Calculated properties

We ran DFT-r2SCAN on B1 germanium carbide and found that its average DOS within approximately ±0.2 eV of the Fermi level is 0.393 states/eV per atom, its mean Fermi velocity ⟨v_F⟩ is 7.128 10⁵ m/s and its structural energy difference relative to the P3m1 form is 938.4 meV/atom.
When a 2D sheet of silicon monophosphide (SiP) (in the unit cell of GeP) is calculated with DFT-PBEsol, the E_vac − E_CBM is 4.24 eV.
When monoclinic GeSi2N4 [Pm, no. 6] (-2.4% (100) biaxial strain) is calculated with PET-OMAD-S (machine-learned potential), the strain energy is 16.50 meV/atom and the half-trace of the in-plane stress tensor (compression negative) is -10.12 GPa.
We ran PBE+D3(BJ) on hexagonal TaWSe4 [P-6m2, no. 187] (-1% [11-20] uniaxial strain) and found that its volume is 20.5 Å3/atom.
When trigonal lanthanum gadolinium oxide (LaGdO3) [P3m1, no. 156] (+2% (0001) biaxial strain) is calculated with DFT-PBE, the volume is 15.8 Å3/atom.
When tetragonal BaReBi2 [I-4m2, no. 119] is calculated with SevenNet-l3i5 (machine-learned potential), the volume is 31.6 Å3/atom.
When rhombohedral K2Co3SnF12 [R-3m, no. 166] is calculated with PBE+U, the unit-cell parameter a is 7.372 Å and the c lattice constant is 19.50 Å.
We ran DFT-PBE on rhombohedral InGa2AlO6 [R3, no. 146] (+1% (0001) biaxial strain) and found that its average electron effective mass is 0.22 m_0.
We ran rev-vdW-DF2 on HfSSe [P3m1] (+1.5% uniaxial strain along [1-100]) and found that its strain energy is 2.087 meV/atom and its longitudinal stress in uniaxial tension (+) or compression (−) is 1.917 GPa.
We ran DFT-PBEsol on trigonal ScCu2InO4 [P-3m1, no. 164] (+2% (0001) biaxial strain) (remark: without LO-TO splitting) and found that its highest-frequency Γ mode without LO–TO splitting is 726 1/cm.
When tetragonal Cu2GaVSe4 [I-4, no. 82] is calculated with DFT-PBE, the total magnetic moment per atom is 0.25 μ_B/atom.
We ran WC on ScPb2TaS6 [Fm-3m] (remark: doubtful: the gap is so narrow that the bands may be crossed or inverted) and found that its computed smallest direct gap is 0.046 eV.
We ran PET-MAD-S 1.6 (machine-learned potential) on orthorhombic ZnBi [Pbca, no. 61] and found that its volume is 26.9 Å3/atom. As measured, ZnBi (P63mc) has a volume of 33.44 Å³/atom (diffraction).
When monoclinic CaCoCl5 [C2/c, no. 15] is calculated with DFT-PBE (remark: doubtful: it includes the strain energy of another functional's geometry), the formation energy from the elements is -1.24 eV atom⁻¹.
We ran DFT-PBEsol on cubic perovskite lead zirconium oxide (under 12 GPa pressure) and found that its volume is 13.3 Å3/atom. Experiment gives PbZrO3 (Pbam) at ambient pressure a volume of 14.27 Å³/atom (100 K, diffraction).
When hexagonal AgNiZn [P-62m, no. 189] is calculated with DFT-PBEsol, the crystallographic density D_x is 9.226 g/cm³, the average nearest-neighbor distance is 2.465 Å, the unit-cell parameter a is 6.154 Å, the c lattice constant is 3.819 Å and the average distance from the Ag site to its 11 nearest neighbors is 2.790 Å.
We ran DFT-PBEsol on trigonal Co2NiCu2 [P3m1, no. 156] (+1.5% [0001] uniaxial strain) (remark: doubtful) and found that its average DOS within approximately ±0.2 eV of the Fermi level is 0.848 states/eV per atom, its spin polarisation of the electronic states near the Fermi level is -61.07 % and its strain energy is 2.295 meV/atom.
When trigonal HfZr2S6 [P-3m1, no. 164] is calculated with MACE-MPA-0 (machine-learned potential), the elastic constant C44 is 28.62 GPa.
When hexagonal Ti6AlSiC4 [P-6m2, no. 187] is calculated with DFT (LDA), the formation energy from the elements is -0.89 eV atom⁻¹.
We ran WC on hexagonal VAl [P-6m2, no. 187] and found that its average DOS within approximately ±0.2 eV of the Fermi level is 0.697 states/eV per atom and its mean Fermi velocity ⟨v_F⟩ is 3.609 10⁵ m/s.
When Cd3S2Se [P2/m] (-1.6% biaxial strain in the (001) plane) is calculated with PET-MAD-S 1.6 (machine-learned potential), the volume is 20.7 Å3/atom.
We ran DFT-PBE on rhombohedral Li2TaPO6 [R3, no. 146] and found that its computed band gap E_g is 3.55 eV.
We ran DFT-PBE on scheelite-type SrMoO4 [I41/a] (+1% uniaxial strain along [001]) and found that its strain energy is 0.189 meV/atom and its longitudinal stress in uniaxial tension (+) or compression (−) is 0.720 GPa.
When orthorhombic BaPbHfZrO6 [Pmmm, no. 47] (-2% [010] uniaxial strain) is calculated with DFT-r2SCAN, the average electron effective mass is 0.62 m_0.